Calculated properties

formula & space group & system & measured & functional & remark & result \\
\hline
Ba-Ir-Cu compound BaIr₂Cu & No. 160 & - & - & HSE & - & DOS near EF (about ±0.2 eV) 0.741 states/eV per atom; mean Fermi speed 3.202 10⁵ m/s \\
ZnSiO₃ & No. 221 & - & - & DFT-LDA & - & DOS near EF (about ±0.2 eV) 0.124 states/eV per atom; Hill-averaged shear modulus GH 123.2 GPa; E_VRH 320.7 GPa; elastic tensor component C11 377.8 GPa; elastic tensor component C12 215.0 GPa; elastic tensor component C44 162.6 GPa \\
chalcopyrite CuAlS₂ & - & - & volume = 18.38 Å³/atom (diffraction) & r²SCAN+SOC & - & cell volume per atom 18.4 A^3/atom \\
chalcopyrite-type CuPN₂ & - & (110) biaxial strain, ε = -2.4% & - & GGA-PBEsol & without LO-TO splitting & ω_max(Γ) 1012 cm-1 \\